Simulation summary

At the OFR2 level, AgZr$_{2}$Hf (P4/mmm) (ε$_{biax}$ = -2% in the (110) plane) shows an atomic volume of 20.5 Å3/atom.
At the PET-MAD-S 1.6 (machine-learned potential) level, CuIrTi$_{2}$Hf$_{2}$ (P4/mmm) shows an atomic volume of 17.0 Å3/atom.
At the rev-vdW-DF2 level, Al$_{2}$Ga$_{6}$Se$_{5}$S$_{3}$ (P3m1) (under 1 GPa) shows an atomic volume of 23.0 Å3/atom.
According to rVV10, CTe$_{2}$ (carbon ditelluride) (P4$_{2}$/mnm) has an atomic volume of 35.0 Å3/atom.
At the DFT-PBEsol level, In$_{4}$AuPd$_{2}$ (C2/m) shows an atomic volume of 21.1 Å3/atom.
At the optPBE-vdW level, manganese aluminum boride MAB phase (ε$_{biax}$ = -2.4% in the (100) plane) shows an atomic volume of 8.8 Å3/atom. As measured, unstrained Mn2AlB2 (Cmmm) has a volume of 9.35 Å³/atom (diffraction).
According to DFT-PBEsol, Mn2HgGa (P4/mmm) has an atomic volume of 14.7 Å3/atom.
At the DFT (LDA) level, CO$_{2}$ (carbon dioxide) (Pnma) shows an atomic volume of 12.1 Å3/atom. In the lab, CO2 (Pa-3) shows a volume of 14.82 Å³/atom (150 K, diffraction).
At the DFT-PBEsol level, MgCd3SeTe3 (Cm) shows an atomic volume of 32.3 Å3/atom.
At the MS-B86bl level, Fe1 Na1 P2 Ru1 (I-4m2) shows an atomic volume of 14.6 Å3/atom.
At the DFT-PBEsol level, SnCu$_{2}$BeSe$_{4}$ (Ama2) (remark: doubtful: it relaxed to a cell whose proportions differ from the given one's by over 8%) shows an atomic volume of 21.2 Å3/atom.
According to DFT-r2SCAN, post-perovskite zinc metagermanate has an atomic volume of 9.3 Å3/atom.
According to PET-OMAD-S (machine-learned potential), AlPdLu (Pnma) ([001] axis strained uniaxially by -3%) has an atomic volume of 18.4 Å3/atom.
According to PET-OMat-S (machine-learned potential), TaPt3 (Pmmn) has an atomic volume of 15.9 Å3/atom. In experiments on it, the volume is 15.39 Å³/atom (diffraction).
At the DFT-r2SCAN level, AlPd$_{6}$Sb (Amm2) shows an atomic volume of 15.3 Å3/atom.
At the DFT-r2SCAN level, GaAuLaCa (P$\bar{4}$3m) shows an atomic volume of 25.7 Å3/atom.
At the DFT-r2SCAN level, Al1 Ba1 Ga6 In1 Sr1 (Imm2) shows an atomic volume of 22.9 Å3/atom.
According to DFT-r2SCAN, YCu3B2 (P6/mmm) has an atomic volume of 11.9 Å3/atom.
At the GFN1-xTB (tight binding) level, SiSn (I$\bar{4}$) shows an atomic volume of 26.8 Å3/atom.
At the SevenNet-l3i5 (machine-learned potential) level, TiTa3 (Fm-3m) shows an atomic volume of 17.9 Å3/atom.
According to DFT-HSE06, chalcopyrite copper aluminum diselenide (I$\bar{4}$2d) ([001] axis strained uniaxially by -1%) has an atomic volume of 21.8 Å3/atom. In the lab, unstrained CuAlSe2 (I-42d) shows a volume of 21.54 Å³/atom (diffraction).
At the DFT-PBEsol level, Cu3ZnAl2 (Imma) shows an atomic volume of 12.7 Å3/atom.
At the DFT-PBEsol level, L12 Cu$_{3}$Au shows an atomic volume of 13.0 Å3/atom. In the lab, Cu3Au (Pm-3m) shows a volume of 13.08 Å³/atom (diffraction).
At the DFT-PBEsol level, HgPbSeTe (Pmm2) shows an atomic volume of 36.8 Å3/atom.